First-principles data

ZrSnSe₄, two-dimensional crystal, +2.4% equibiaxial in-plane strain
functional: PBE
N(E) within ~0.2 eV of EF: 0.202 states/eV per atom

rhombohedral ordered CdSe₀.₂Te₀.₈ (R3m), -1.6% (0001) biaxial strain
functional: MACE-MPA-0 (machine-learned potential)
atomic volume: 34.7 Å³ per atom

tetragonal Cs₂SrPbCl₆ (P4/mmm)
functional: PBEsol+D3
hole effective mass (harmonic mean over directions): 0.264 mₑ

FeCuO4 (Amm2)
functional: rev-vdW-DF2
enthalpy of formation: -0.70 eV/atom

orthorhombic ordered LiTa₀.₅Nb₀.₅O₃ (Amm2)
functional: PBEsol
remark: doubtful
electron band mass: 2.63 mₑ

beta-silver telluride, sheared by +3% between the [010] and [100] axes
functional: PBE
elastic strain energy: 1.019 meV/atom
shear stress: 0.465 GPa

orthorhombic MgSiSb₂ (Pna2₁)
functional: PBE
enthalpy of formation: -0.04 eV/atom

V2S3Se (P-6m2)
functional: PBE+D3(BJ)
N(E) within ~0.4 eV of EF: 0.513 states/eV per atom
spin polarization near EF: -17.53 %
highest spin magnetic moment among all atomic sites: 0.729 Bohr magnetons

cubic ordered Cd₀.₅Zn₀.₅Al₂O₄ (F4̄3m)
functional: SevenNet-l3i5 (machine-learned potential)
lowest optical-branch frequency at the BZ center (negative for an imaginary mode): 151.4 cm⁻¹

monoclinic SnMoTe₄ (P2/m)
functional: rev-vdW-DF2
N(E) within ~0.2 eV of EF: 0.659 states/eV per atom

4H-germanium, +2% (0001) biaxial strain
functional: PBEsol
lattice parameter along the a axis: 4.098 angstrom
c: 13.06 angstrom
ρ: 5.082 g/cc
mean nearest-neighbor separation: 2.474 angstrom
shortest Ge–neighbor distance in the first coordination shell: 2.460 angstrom
maximum first-shell Ge–neighbour separation r_max: 2.494 angstrom
expt.: unstrained Ge (4-layer polytype, P63/mmc): a = 3.99, c = 13.107 Å (powder X-ray diffraction refinement); unstrained Ge (fcc, Fd-3m): density = 5.32 g/cm³ (293 K)

hexagonal zirconium nitride (P6₃/mmc), -0.75% [112̄0] uniaxial strain
functional: CHGNet 0.3.0 (machine-learned potential)
atomic volume: 12.2 Å³ per atom
expt.: unstrained ZrN (Fm-3m): volume = 11.99 Å³/atom (diffraction)